Relaxed structures from a DFT study of Sr on Si's site in HfSiO4 (I41/amd)

They can include metastable forms and reference structures, such as a clean host or a free molecule. Learned potentials proposed many of the starting structures, and made any amorphous part.

A periodic cell (Hf16O64Si15Sr, charge +3, net moment 1 μB), relaxed in HSE06 with forces of up to 0.13 eV/Å left:
96
Lattice="6.5812 -6.5812 5.9708 6.5812 6.5812 5.9708 -6.5812 -6.5812 5.9708" pbc="T T T"
O -1.227 -1.609 2.645
O 1.21 -1.527 2.687
Hf 3.639 1.606 3.612
Si -0.029 -1.607 3.726
O 3.405 -0.426 4.117
O 3.317 -2.853 4.173
O 1.703 1.515 4.462
O -0.008 -2.84 4.79
O -0.121 -0.414 4.825
Hf 0.019 -4.94 5.21
Si 3.316 -1.614 5.219
O -2.058 -4.964 5.635
O 4.484 -5.002 5.594
O -4.529 -4.943 5.649
O 4.462 1.623 5.596
O 2.083 -4.957 5.67
O 1.911 1.912 5.824
O 6.468 -3.232 6.011
O 2.071 -1.596 6.26
O 4.5 -1.536 6.327
Si -3.276 -4.973 6.659
Si 3.329 -4.959 6.721
Hf -0.017 -1.7 6.669
Si 3.345 1.658 6.747
Hf 6.565 5.062 6.701
Hf 6.538 -1.301 6.841
O 6.55 -6.109 6.933
O 0.055 -6.194 7.113
O 0.047 -3.765 7.088
O 6.571 2.978 7.143
O 6.552 0.625 7.174
O -3.332 -6.132 7.804
O 3.324 -6.147 7.824
O -3.38 -3.774 7.786
O 3.385 -3.729 7.782
O 3.294 0.431 7.771
O 3.294 2.858 7.8
Si 0.153 -4.972 8.145
Hf -3.315 -8.263 8.222
Hf 3.307 -8.214 8.206
Sr 7.305 -4.347 8.152
Hf 3.253 -1.66 8.191
Si 6.557 1.836 8.261
O 1.212 -8.222 8.631
O -1.224 -1.767 8.565
O 1.207 -1.75 8.56
O 7.738 -1.798 8.624
O 5.373 -1.686 8.608
O -1.212 -8.229 8.654
O -1.032 -4.982 9.251
O 1.294 -4.953 9.271
O 5.341 1.708 9.304
O 7.766 1.703 9.322
O 5.43 -4.936 9.434
Si -0.005 -1.789 9.619
Si 0.01 -8.186 9.691
Hf 3.263 -4.948 9.725
Si 6.536 -1.686 9.745
Hf 3.271 1.646 9.702
Hf 9.839 1.634 9.754
O 3.248 -9.442 10.129
O 3.278 -7.008 10.14
O 3.307 -2.876 10.123
O 9.913 -2.916 10.088
O 9.825 -0.489 10.094
O 3.29 -0.449 10.1
O 0.245 -9.624 10.606
O 6.498 -2.97 10.725
O -0.011 -2.941 10.73
O -0.01 -0.576 10.662
O -0.02 -7.055 10.832
O 6.574 -0.472 10.779
Hf -0.05 -11.795 11.082
Si 3.24 -8.229 11.208
Hf 0.037 -4.873 11.215
Si 3.288 -1.652 11.197
Si 9.857 -1.7 11.18
Hf 6.363 -4.995 11.406
O 2.016 -4.943 11.636
O 4.38 -4.941 11.677
O 8.631 -1.71 12.25
O 4.454 -8.258 12.286
O 2.027 -8.177 12.302
O 11.064 -1.661 12.257
O 2.074 -1.645 12.271
O 4.5 -1.65 12.287
Hf 6.573 -1.667 12.711
Si 3.18 -4.937 12.753
O 6.512 -6.204 13.138
O 6.468 -3.745 13.182
O 3.193 -6.158 13.802
O 3.221 -3.729 13.813
Hf 3.314 -8.202 14.179
Si 6.542 -4.991 14.211
O 7.797 -5.063 15.21
O 5.317 -5.034 15.249

A periodic cell (Hf16O64Si15Sr, charge +2), relaxed in HSE06 with forces of up to 0.12 eV/Å left:
96
Lattice="6.5812 -6.5812 5.9708 6.5812 6.5812 5.9708 -6.5812 -6.5812 5.9708" pbc="T T T"
O -1.224 -1.616 2.647
O 1.213 -1.529 2.686
Hf 3.628 1.608 3.602
Si -0.025 -1.608 3.73
O 3.406 -0.427 4.119
O 3.326 -2.852 4.177
O 1.699 1.522 4.445
O -0.013 -2.854 4.782
O -0.073 -0.453 4.86
Hf 0.007 -4.931 5.221
Si 3.325 -1.614 5.223
O -4.534 -4.954 5.614
O 4.485 -5.007 5.585
O 4.456 1.623 5.587
O -2.073 -4.953 5.65
O 2.086 -4.951 5.665
O 6.471 -3.242 6.014
O 2.088 -1.613 6.269
O 4.514 -1.535 6.327
Si -3.309 -4.971 6.657
Si 3.332 -4.962 6.718
Hf -0.011 -1.689 6.66
Si 3.33 1.654 6.732
Hf 6.567 5.049 6.697
Hf 6.547 -1.31 6.848
O 6.566 -6.125 6.901
O 0.07 -6.192 7.113
O 0.059 -3.766 7.093
O 6.566 2.969 7.144
O 6.536 0.614 7.181
O 3.325 -6.161 7.801
O -3.343 -6.135 7.797
O -3.43 -3.778 7.787
O 3.409 -3.725 7.763
O 3.29 0.427 7.761
O 3.285 2.855 7.79
Hf -3.314 -8.261 8.221
Hf 3.311 -8.21 8.211
Si 0.187 -4.975 8.155
Sr 7.151 -4.375 8.209
Hf 3.26 -1.669 8.196
Si 6.545 1.829 8.264
O 1.211 -8.238 8.631
O -1.23 -1.783 8.562
O 7.74 -1.792 8.631
O 1.208 -1.749 8.555
O 5.383 -1.694 8.623
O -1.216 -8.224 8.654
O -1.028 -4.989 9.238
O 1.327 -4.953 9.274
O 5.326 1.71 9.304
O 7.755 1.705 9.326
O 5.398 -4.949 9.516
Si -0.006 -1.798 9.609
Si 0.008 -8.19 9.687
Hf 3.411 -4.952 9.724
Hf 3.26 1.644 9.69
Si 6.548 -1.667 9.762
Hf 9.83 1.632 9.753
O 3.243 -9.452 10.13
O 3.265 -7.024 10.133
O 3.291 -2.865 10.12
O 9.92 -2.915 10.09
O 9.829 -0.493 10.102
O 3.29 -0.443 10.1
O 0.22 -9.633 10.602
O -0.013 -0.582 10.645
O -0.015 -2.946 10.726
O -0.016 -7.064 10.832
O 6.565 -2.891 10.805
O 6.57 -0.431 10.769
Hf -0.047 -11.799 11.061
Si 3.237 -8.234 11.203
Hf 0.051 -4.888 11.196
Si 3.287 -1.651 11.194
Si 9.865 -1.702 11.186
Hf 6.302 -4.984 11.328
O 4.358 -4.961 11.746
O 1.995 -4.948 11.662
O 8.474 -4.681 11.787
O 4.446 -8.269 12.288
O 2.024 -8.179 12.298
O 8.649 -1.694 12.263
O 11.076 -1.673 12.254
O 2.073 -1.649 12.269
O 4.494 -1.643 12.288
Hf 6.581 -1.679 12.699
Si 3.141 -4.946 12.78
O 6.493 -6.212 13.123
O 6.449 -3.738 13.176
O 3.149 -6.169 13.827
O 3.195 -3.73 13.832
Hf 3.305 -8.214 14.179
Si 6.524 -4.996 14.181
O 7.782 -5.063 15.187
O 5.306 -5.043 15.235

A periodic cell (Hf16O64Si15Sr, charge +1, net moment 1 μB), relaxed in HSE06 with forces of up to 0.15 eV/Å left:
96
Lattice="6.5812 -6.5812 5.9708 6.5812 6.5812 5.9708 -6.5812 -6.5812 5.9708" pbc="T T T"
O -1.215 -1.605 2.657
O 1.22 -1.564 2.691
Si -0.013 -1.62 3.736
Hf 3.451 1.608 3.739
O 1.431 1.429 3.832
O 3.339 -2.863 4.2
O 3.38 -0.445 4.158
O -0.005 -2.866 4.791
O -0.072 -0.488 4.881
Hf 0.001 -4.927 5.249
Si 3.319 -1.631 5.252
O -4.529 -4.956 5.624
O 4.495 -5.017 5.598
O 4.501 1.643 5.639
O 2.086 -4.953 5.673
O -2.087 -4.929 5.671
O 1.993 1.642 5.801
O 6.434 -3.19 5.903
O 2.087 -1.644 6.301
O 4.508 -1.527 6.353
Si -3.32 -4.97 6.705
Si 3.329 -4.969 6.727
Hf -0.018 -1.691 6.673
Si 3.31 1.636 6.749
Hf 6.577 5.061 6.708
Hf 6.551 -1.278 6.837
O 6.584 -6.117 6.886
O 0.026 -6.189 7.129
O 0.035 -3.766 7.114
O 6.549 0.627 7.187
O 6.583 2.982 7.162
O -3.281 -6.158 7.807
O 3.311 -6.165 7.811
O -3.483 -3.768 7.808
O 3.422 -3.727 7.768
O 3.363 0.423 7.822
O 3.314 2.853 7.816
Sr 6.897 -4.218 8.087
Hf -3.308 -8.24 8.235
Hf 3.318 -8.218 8.218
Si 0.09 -4.975 8.191
Hf 3.26 -1.664 8.217
Si 6.566 1.841 8.275
O 1.221 -8.199 8.612
O -1.234 -1.789 8.576
O 1.207 -1.741 8.57
O 5.402 -1.731 8.621
O 7.749 -1.711 8.63
O -1.212 -8.24 8.654
O -1.133 -4.961 9.258
O 1.263 -4.961 9.289
O 5.355 1.716 9.329
O 7.775 1.7 9.335
O 5.347 -4.971 9.518
Si -0.009 -1.796 9.617
Si 0.022 -8.173 9.666
Hf 3.286 1.642 9.707
Hf 9.848 1.635 9.748
Hf 3.393 -4.959 9.758
Si 6.566 -1.645 9.764
O 3.247 -9.45 10.133
O 3.257 -7.031 10.147
O 3.275 -2.864 10.125
O 9.887 -2.893 10.118
O 9.848 -0.478 10.11
O 3.312 -0.449 10.124
O 0.318 -9.607 10.54
O -0.03 -0.574 10.642
O 0.001 -2.928 10.747
O -0.028 -7.063 10.826
O 6.6 -2.878 10.789
O 6.557 -0.419 10.781
Hf -0.019 -11.794 11.038
Si 3.234 -8.241 11.213
Hf 0.036 -4.877 11.187
Si 3.293 -1.66 11.209
Si 9.869 -1.681 11.2
Hf 6.447 -5.006 11.26
O 2.02 -4.949 11.667
O 4.426 -4.942 11.748
O 4.439 -8.287 12.299
O 2.014 -8.182 12.298
O 4.506 -1.674 12.29
O 8.654 -1.675 12.271
O 11.083 -1.661 12.266
O 2.079 -1.64 12.279
Hf 6.585 -1.682 12.697
Si 3.198 -4.942 12.768
O 6.486 -6.222 13.12
O 6.541 -3.742 13.144
O 3.188 -6.169 13.821
O 3.215 -3.728 13.834
Hf 3.301 -8.231 14.188
Si 6.556 -4.995 14.156
O 7.806 -5.096 15.177
O 5.338 -4.999 15.224

A periodic cell (Hf16O64Si15Sr), relaxed in HSE06:
96
Lattice="6.5812 -6.5812 5.9708 6.5812 6.5812 5.9708 -6.5812 -6.5812 5.9708" pbc="T T T"
O 1.224 -1.643 2.637
O -1.216 -1.477 2.674
Si 0.025 -1.609 3.715
Hf 3.16 1.647 3.74
O 3.308 -2.861 4.142
O 3.291 -0.432 4.143
O -0.005 -2.853 4.761
O 0.071 -0.433 4.841
Hf -0.016 -4.941 5.173
Si 3.302 -1.646 5.209
O -4.439 -4.946 5.569
O 2.05 -4.944 5.627
O 4.505 -4.932 5.636
O -2.07 -4.944 5.65
O 4.556 1.646 5.658
O 2.21 1.625 5.784
O 2.097 -1.663 6.295
O 4.505 -1.637 6.291
Hf 6.609 -1.709 6.613
Hf 6.604 5.004 6.62
Si -3.312 -4.935 6.713
Si 3.269 -4.939 6.652
Hf 0 -1.658 6.676
Si 3.437 1.638 6.798
O 6.687 -6.236 6.869
O 6.713 -3.633 6.855
O -0.065 -6.144 7.072
O -0.065 -3.73 7.07
O 6.596 0.43 7.125
O 6.6 2.853 7.126
O -3.353 -6.147 7.777
O 3.345 -6.112 7.788
O 3.329 -3.766 7.788
O -3.339 -3.713 7.765
O 3.406 0.417 7.84
O 3.394 2.859 7.84
Si -0.201 -4.937 8.132
Hf 3.299 -8.251 8.187
Hf -3.309 -8.194 8.191
Hf 3.305 -1.634 8.191
Si 6.612 1.641 8.194
Sr 5.817 -4.9 8.378
O -1.217 -1.713 8.548
O -1.22 -8.173 8.557
O 1.22 -8.12 8.552
O 5.375 -1.824 8.627
O 1.224 -1.739 8.564
O 7.812 -1.648 8.617
O -1.347 -4.937 9.237
O 1.013 -4.937 9.22
O 5.403 1.64 9.287
O 7.822 1.63 9.274
Si 0.001 -8.169 9.623
Hf 2.909 -4.951 9.581
O 7.765 -4.929 9.557
Si -0.004 -1.707 9.625
Si 6.603 -1.69 9.682
Hf 3.327 1.634 9.739
Hf 9.902 1.649 9.696
O 3.313 -9.419 10.095
O 3.164 -7.003 10.056
O 3.232 -2.917 10.085
O 9.872 -2.857 10.11
O 3.32 -0.485 10.091
O 9.901 -0.427 10.094
O 0.021 -9.411 10.616
O 4.806 -5.072 10.571
O -0.007 -0.468 10.623
O -0.005 -6.974 10.722
O 0 -2.904 10.721
O 6.571 -0.453 10.734
O 6.594 -2.88 10.8
Hf 0.074 -11.523 11.212
Si 3.283 -8.195 11.154
Hf -0.067 -4.938 11.214
Si 3.296 -1.698 11.165
Si 9.886 -1.64 11.171
Hf 6.851 -4.932 11.367
O 2.126 -4.959 11.559
O 4.656 -4.589 11.898
O 2.101 -8.182 12.247
O 4.511 -8.158 12.205
O 2.096 -1.703 12.238
O 4.505 -1.68 12.238
O 8.674 -1.622 12.248
O 11.082 -1.659 12.262
Si 3.217 -4.906 12.735
Hf 6.579 -1.636 12.654
O 6.638 -6.157 13.157
O 6.745 -3.694 13.186
O 3.296 -6.146 13.735
O 3.229 -3.711 13.789
Hf 3.279 -8.244 14.15
Si 6.633 -4.932 14.228
O 5.372 -4.915 15.226
O 7.861 -4.97 15.261

A periodic cell (Hf16O64Si15Sr, charge -1, net moment 1 μB), relaxed in HSE06 with forces of up to 0.28 eV/Å left:
96
Lattice="6.5812 -6.5812 5.9708 6.5812 6.5812 5.9708 -6.5812 -6.5812 5.9708" pbc="T T T"
O 1.206 -1.617 2.639
O -1.23 -1.534 2.681
Si 0.009 -1.615 3.723
Hf 3.12 1.645 3.748
O 3.301 -2.856 4.143
O 3.285 -0.432 4.153
O -0.005 -2.867 4.765
O 0.074 -0.47 4.872
Hf -0.019 -4.938 5.19
Si 3.303 -1.648 5.215
O -4.429 -5.03 5.548
O 2.059 -4.946 5.637
O -2.067 -4.939 5.653
O 4.519 -4.88 5.667
O 4.537 1.647 5.668
O 2.152 1.638 5.757
O 2.104 -1.685 6.307
O 4.511 -1.648 6.292
Hf 6.624 -1.657 6.573
Hf 6.589 5.035 6.641
Si -3.315 -4.945 6.71
Si 3.27 -4.945 6.68
O 6.947 -3.56 6.737
Hf 0.008 -1.66 6.69
Si 3.376 1.64 6.776
O 6.626 -6.205 6.859
O -0.056 -6.144 7.08
O -0.053 -3.732 7.085
O 6.595 0.443 7.129
O 6.594 2.868 7.131
O -3.358 -3.708 7.747
O -3.351 -6.149 7.784
O 3.33 -6.134 7.787
O 3.329 -3.763 7.807
O 3.37 0.412 7.824
O 3.354 2.856 7.835
Hf -3.324 -8.205 8.194
Hf 3.29 -8.247 8.196
Si -0.166 -4.939 8.158
Sr 5.877 -4.644 8.249
Hf 3.299 -1.648 8.197
Si 6.603 1.657 8.199
O -1.24 -8.133 8.538
O 1.206 -8.126 8.549
O 5.394 -1.854 8.594
O -1.219 -1.702 8.561
O 1.23 -1.749 8.578
O 7.817 -1.633 8.629
O -1.338 -4.927 9.248
O 1.05 -4.936 9.235
O 5.384 1.643 9.28
O 7.793 1.639 9.304
O 7.747 -4.949 9.533
Si -0.024 -8.149 9.602
Si -0.002 -1.701 9.633
Hf 3.004 -4.968 9.665
Si 6.6 -1.68 9.681
Hf 3.322 1.626 9.722
Hf 9.881 1.651 9.708
O 3.297 -9.442 10.121
O 3.159 -7.031 10.068
O 3.227 -2.906 10.101
O 9.866 -2.856 10.106
O 3.346 -0.487 10.083
O 9.914 -0.422 10.132
O 4.945 -5.118 10.171
O -0.062 -9.399 10.572
O 0.007 -0.456 10.622
O -0.007 -6.962 10.716
O -0.011 -2.888 10.735
O 6.542 -0.443 10.73
O 6.589 -2.866 10.793
Hf 0.085 -11.512 11.162
Si 3.292 -8.206 11.168
Hf -0.072 -4.912 11.209
Si 3.286 -1.691 11.171
Si 9.881 -1.65 11.183
Hf 6.706 -4.961 11.324
O 2.121 -4.954 11.592
O 4.691 -4.842 12.095
O 4.516 -8.175 12.226
O 2.08 -1.665 12.239
O 4.492 -1.698 12.245
O 8.663 -1.628 12.249
O 2.111 -8.124 12.254
O 11.078 -1.675 12.272
Hf 6.57 -1.646 12.645
Si 3.238 -4.926 12.77
O 6.703 -6.183 13.176
O 6.718 -3.689 13.172
O 3.195 -6.148 13.819
O 3.149 -3.707 13.819
Hf 3.276 -8.234 14.165
Si 6.616 -4.933 14.205
O 5.353 -4.935 15.21
O 7.844 -4.939 15.255

A periodic cell (Hf16O64Si15Sr, charge -2), relaxed in HSE06 with forces of up to 0.17 eV/Å left:
96
Lattice="6.5812 -6.5812 5.9708 6.5812 6.5812 5.9708 -6.5812 -6.5812 5.9708" pbc="T T T"
O 1.207 -1.618 2.644
O -1.226 -1.534 2.663
Si 0.003 -1.616 3.718
Hf 3.09 1.644 3.743
O 3.283 -0.435 4.143
O 3.312 -2.856 4.159
O -0.016 -2.866 4.762
O 0.048 -0.468 4.861
Hf -0.029 -4.939 5.198
Si 3.305 -1.641 5.216
O -4.429 -5.007 5.532
O -2.071 -4.94 5.648
O 2.057 -4.943 5.641
O 4.523 -4.897 5.668
O 2.14 1.635 5.723
O 4.55 1.646 5.677
O 2.103 -1.688 6.298
O 4.513 -1.63 6.29
Hf 6.622 -1.67 6.577
Hf 6.597 5.013 6.622
Si -3.32 -4.943 6.702
Si 3.271 -4.943 6.681
O 6.936 -3.56 6.721
Hf 0.012 -1.651 6.687
O 6.699 -6.238 6.809
Si 3.353 1.639 6.752
O -0.049 -6.141 7.085
O -0.047 -3.733 7.089
O 6.616 0.443 7.128
O 6.614 2.86 7.131
O -3.363 -3.707 7.738
O -3.362 -6.155 7.766
O 3.342 -6.142 7.769
O 3.34 -3.753 7.788
O 3.352 0.414 7.812
O 3.34 2.857 7.819
Hf -3.326 -8.218 8.197
Hf 3.287 -8.243 8.193
Si -0.148 -4.938 8.175
Sr 5.888 -4.742 8.19
Hf 3.296 -1.649 8.197
Si 6.605 1.651 8.203
O -1.239 -8.137 8.537
O 1.212 -8.098 8.556
O 1.228 -1.773 8.574
O 5.389 -1.833 8.594
O -1.223 -1.712 8.554
O 7.812 -1.644 8.631
O -1.341 -4.931 9.244
O 1.056 -4.936 9.262
O 5.371 1.643 9.268
O 7.772 1.637 9.33
O 7.734 -4.941 9.51
Si -0.021 -8.141 9.599
Si -0.005 -1.715 9.621
Hf 3.08 -4.964 9.679
Si 6.593 -1.682 9.682
Hf 3.297 1.631 9.697
Hf 9.866 1.65 9.718
O 3.304 -9.446 10.117
O 3.175 -7.048 10.055
O 4.928 -5.037 10.128
O 3.215 -2.869 10.078
O 9.864 -2.855 10.102
O 3.343 -0.467 10.087
O 9.917 -0.426 10.143
O -0.055 -9.393 10.562
O -0.004 -0.466 10.598
O -0.01 -6.963 10.722
O -0.012 -2.894 10.736
O 6.539 -0.44 10.729
O 6.59 -2.852 10.805
Hf 0.087 -11.512 11.126
Si 3.294 -8.208 11.166
Hf -0.045 -4.922 11.212
Si 3.289 -1.681 11.166
Si 9.885 -1.655 11.183
Hf 6.607 -4.956 11.322
O 2.238 -4.947 11.607
O 4.513 -8.171 12.229
O 2.11 -8.13 12.248
O 2.085 -1.675 12.236
O 4.493 -1.706 12.243
O 8.67 -1.616 12.25
O 11.084 -1.687 12.266
O 4.852 -4.881 12.457
Hf 6.58 -1.651 12.649
Si 3.335 -4.925 12.821
O 6.795 -6.214 13.187
O 6.826 -3.654 13.186
O 3.135 -6.156 13.864
O 3.088 -3.703 13.863
Hf 3.27 -8.227 14.166
Si 6.575 -4.93 14.158
O 5.35 -4.932 15.222
O 7.814 -4.94 15.242

A periodic cell (Hf16O64Si15Sr, charge -1, net moment 1 μB), relaxed in HSE06 with forces of up to 0.33 eV/Å left:
96
Lattice="6.5812 -6.5812 5.9708 6.5812 6.5812 5.9708 -6.5812 -6.5812 5.9708" pbc="T T T"
O -1.238 -1.59 2.694
O 1.204 -1.592 2.654
Si 0 -1.631 3.729
Hf 3.185 1.626 3.799
O 3.327 -2.856 4.162
O 3.306 -0.445 4.175
O -0.004 -2.879 4.786
O 0.085 -0.517 4.892
Si 3.33 -1.655 5.24
Hf -0.002 -4.927 5.252
O -4.468 -5.035 5.565
O 4.504 -4.951 5.62
O -2.072 -4.944 5.678
O 2.083 -4.906 5.679
O 4.527 1.642 5.676
O 2.095 1.637 5.789
O 6.806 -3.309 6.234
O 2.127 -1.711 6.329
O 4.547 -1.6 6.309
Si -3.327 -4.957 6.717
Si 3.317 -4.965 6.73
Hf 0.013 -1.687 6.689
Hf 6.607 -1.371 6.741
Hf 6.574 5.098 6.692
Si 3.34 1.639 6.779
O 6.582 -6.111 6.875
O 0.011 -6.159 7.109
O -0.004 -3.75 7.13
O 6.577 0.584 7.176
O 6.565 2.972 7.162
O -3.326 -6.152 7.803
O 3.265 -6.183 7.781
O 3.49 -3.761 7.818
O -3.411 -3.714 7.755
O 3.381 0.406 7.833
O 3.347 2.853 7.852
Hf -3.321 -8.203 8.216
Hf 3.288 -8.224 8.221
Si -0.015 -4.968 8.212
Sr 6.288 -4.235 8.156
Hf 3.286 -1.666 8.212
Si 6.579 1.8 8.252
O 1.201 -8.174 8.578
O -1.238 -8.08 8.554
O -1.217 -1.718 8.576
O 1.227 -1.739 8.587
O 5.401 -1.693 8.604
O 7.772 -1.697 8.624
O -1.229 -4.959 9.278
O 1.197 -4.955 9.284
O 5.372 1.685 9.326
O 7.783 1.692 9.331
Si -0.031 -8.189 9.615
O 7.844 -4.996 9.552
Si -0.001 -1.74 9.635
O 5.202 -5.306 9.666
Si 6.583 -1.634 9.73
Hf 3.3 1.627 9.724
Hf 9.867 1.648 9.736
Hf 3.297 -4.99 9.836
O 3.184 -7.058 10.124
O 3.287 -2.877 10.119
O 9.894 -2.861 10.111
O 3.322 -0.471 10.1
O 9.844 -0.447 10.134
O 3.232 -9.464 10.165
O -0.208 -9.629 10.306
O 0.007 -0.514 10.65
O -0.012 -2.899 10.746
O 6.519 -2.884 10.742
O 0.018 -7.064 10.785
O 6.586 -0.423 10.773
Hf 0.016 -11.649 11.059
Si 3.265 -8.235 11.215
Hf 6.572 -5.032 11.217
Hf -0.028 -4.874 11.173
Si 3.285 -1.668 11.194
Si 9.867 -1.665 11.201
O 2.023 -4.938 11.665
O 4.457 -4.896 11.804
O 4.502 -8.24 12.261
O 2.094 -8.088 12.316
O 2.071 -1.65 12.258
O 4.494 -1.664 12.264
O 8.641 -1.7 12.254
O 11.073 -1.648 12.276
Hf 6.567 -1.665 12.674
Si 3.209 -4.924 12.779
O 6.591 -6.207 13.1
O 6.561 -3.719 13.136
O 3.184 -6.15 13.836
O 3.196 -3.706 13.84
Si 6.571 -4.977 14.146
Hf 3.302 -8.235 14.185
O 5.327 -5.095 15.176
O 7.818 -5.036 15.183

A periodic cell (Hf16O64Si15Sr, charge +4, net moment 2 μB), relaxed in DD-RSH-CAM with forces of up to 0.17 eV/Å left:
96
Lattice="6.5812 -6.5812 5.9708 6.5812 6.5812 5.9708 -6.5812 -6.5812 5.9708" pbc="T T T"
O -1.213 -1.614 2.623
O 1.192 -1.558 2.665
Hf 3.64 1.587 3.624
Si -0.031 -1.611 3.722
O 3.393 -0.449 4.125
O 3.324 -2.864 4.18
O 1.708 1.515 4.475
O -0.016 -2.836 4.786
O -0.118 -0.422 4.812
Hf 0.007 -4.931 5.224
Si 3.309 -1.63 5.224
O 4.516 -5.055 5.635
O -2.112 -4.961 5.628
O 4.462 1.617 5.599
O -4.604 -5.011 5.729
O 2.103 -4.955 5.662
O 1.919 1.9 5.824
O 6.456 -3.231 5.976
O 2.074 -1.614 6.268
O 4.49 -1.546 6.323
Si -3.303 -4.992 6.676
Si 3.327 -4.969 6.725
Hf -0.02 -1.694 6.668
Si 3.345 1.652 6.744
Hf 6.561 4.896 6.693
Hf 6.526 -1.298 6.824
O 6.558 -6.087 7.007
O 0.05 -6.172 7.112
O 0.043 -3.763 7.09
O 6.569 2.925 7.147
O 6.554 0.615 7.168
O 3.325 -6.151 7.825
O -3.321 -6.142 7.815
O -3.399 -3.793 7.793
O 3.381 -3.747 7.782
O 3.292 0.437 7.772
O 3.308 2.844 7.798
Si 0.147 -4.962 8.146
Hf -3.312 -8.274 8.226
Hf 3.297 -8.222 8.21
Sr 7.32 -4.201 8.209
Hf 3.246 -1.669 8.192
Si 6.558 1.79 8.272
O -1.206 -8.226 8.646
O 1.201 -8.213 8.621
O 7.726 -1.757 8.625
O -1.213 -1.737 8.587
O 1.194 -1.729 8.579
O 5.377 -1.677 8.603
O -1.028 -4.967 9.251
O 1.283 -4.951 9.271
O 5.347 1.692 9.306
O 7.757 1.686 9.328
O 5.433 -4.962 9.411
Si -0.004 -1.755 9.642
Si 0.008 -8.174 9.675
Hf 3.254 -4.958 9.726
Si 6.527 -1.66 9.743
Hf 3.286 1.633 9.692
Hf 9.826 1.623 9.75
O 3.231 -9.456 10.139
O 3.276 -7.032 10.14
O 3.298 -2.873 10.123
O 9.909 -2.912 10.089
O 3.277 -0.456 10.104
O 9.835 -0.496 10.098
O 0.248 -9.602 10.594
O 6.509 -2.961 10.689
O -0.006 -0.565 10.718
O -0.025 -7.058 10.82
O -0.011 -2.92 10.752
O 6.559 -0.47 10.791
Hf -0.054 -11.739 10.999
Si 3.236 -8.243 11.211
Hf 0.046 -4.893 11.195
Si 3.281 -1.657 11.194
Si 9.857 -1.703 11.178
Hf 6.362 -4.992 11.391
O 2.018 -4.948 11.637
O 4.374 -4.946 11.671
O 11.068 -1.662 12.249
O 4.443 -8.265 12.292
O 2.026 -8.191 12.3
O 4.482 -1.66 12.285
O 8.645 -1.707 12.251
O 2.065 -1.641 12.266
Si 3.183 -4.942 12.747
Hf 6.571 -1.653 12.698
O 6.511 -6.188 13.126
O 6.47 -3.741 13.159
O 3.2 -6.151 13.802
O 3.21 -3.744 13.809
Hf 3.322 -8.198 14.179
Si 6.543 -4.977 14.18
O 5.332 -5.012 15.234
O 7.778 -5.048 15.202

A periodic cell (Hf16O64Si15Sr, charge +3, net moment 1 μB), relaxed in DD-RSH-CAM:
96
Lattice="6.5812 -6.5812 5.9708 6.5812 6.5812 5.9708 -6.5812 -6.5812 5.9708" pbc="T T T"
O -1.22 -1.604 2.647
O 1.204 -1.531 2.689
Hf 3.638 1.604 3.622
Si -0.029 -1.603 3.728
O 3.403 -0.432 4.121
O 3.315 -2.844 4.173
O 1.709 1.523 4.482
O -0.009 -2.829 4.791
O -0.115 -0.416 4.823
Hf 0.019 -4.94 5.208
Si 3.316 -1.614 5.219
O -2.065 -4.962 5.639
O 4.477 -4.999 5.597
O 4.454 1.625 5.603
O 2.091 -4.956 5.668
O -4.517 -4.943 5.652
O 1.918 1.902 5.837
O 6.479 -3.227 5.992
O 2.081 -1.599 6.26
O 4.495 -1.543 6.324
Si -3.274 -4.973 6.664
Si 3.327 -4.958 6.722
Hf -0.016 -1.699 6.668
Hf 6.566 5.052 6.699
Hf 6.536 -1.302 6.834
Si 3.345 1.66 6.754
O 6.562 -6.116 6.912
O 0.054 -6.184 7.111
O 0.047 -3.773 7.088
O 6.569 2.962 7.146
O 6.554 0.623 7.177
O -3.329 -6.125 7.805
O 3.318 -6.14 7.822
O -3.383 -3.781 7.788
O 3.374 -3.737 7.782
O 3.297 0.439 7.772
O 3.3 2.853 7.804
Si 0.142 -4.972 8.145
Sr 7.307 -4.365 8.144
Hf -3.316 -8.265 8.221
Hf 3.309 -8.212 8.207
Hf 3.252 -1.66 8.192
Si 6.557 1.826 8.262
O 1.206 -8.215 8.628
O -1.217 -1.769 8.563
O 1.2 -1.75 8.56
O 7.727 -1.809 8.621
O 5.379 -1.68 8.61
O -1.204 -8.224 8.651
O -1.034 -4.981 9.25
O 1.279 -4.954 9.268
O 5.348 1.708 9.305
O 7.76 1.704 9.322
O 5.425 -4.934 9.44
Si -0.006 -1.788 9.615
Si 0.011 -8.184 9.685
Hf 3.247 -4.949 9.728
Si 6.537 -1.69 9.743
Hf 3.273 1.648 9.704
Hf 9.839 1.636 9.751
O 3.249 -9.431 10.133
O 3.276 -7.011 10.142
O 3.304 -2.871 10.125
O 9.918 -2.908 10.091
O 3.287 -0.456 10.104
O 9.827 -0.496 10.095
O 0.229 -9.617 10.593
O 6.5 -2.959 10.73
O -0.01 -2.939 10.722
O -0.016 -0.583 10.654
O -0.02 -7.063 10.828
O 6.578 -0.481 10.775
Hf -0.05 -11.798 11.074
Si 3.241 -8.224 11.208
Hf 0.039 -4.87 11.22
Si 3.288 -1.654 11.197
Si 9.859 -1.699 11.18
Hf 6.364 -4.99 11.416
O 2.02 -4.941 11.642
O 4.377 -4.944 11.683
O 8.641 -1.708 12.248
O 4.448 -8.255 12.285
O 2.035 -8.174 12.3
O 11.059 -1.66 12.255
O 2.081 -1.648 12.269
O 4.493 -1.65 12.284
Hf 6.575 -1.662 12.707
Si 3.184 -4.938 12.754
O 6.514 -6.195 13.14
O 6.471 -3.751 13.185
O 3.192 -6.151 13.802
O 3.221 -3.736 13.811
Hf 3.315 -8.198 14.177
Si 6.542 -4.991 14.212
O 7.787 -5.061 15.211
O 5.326 -5.036 15.248
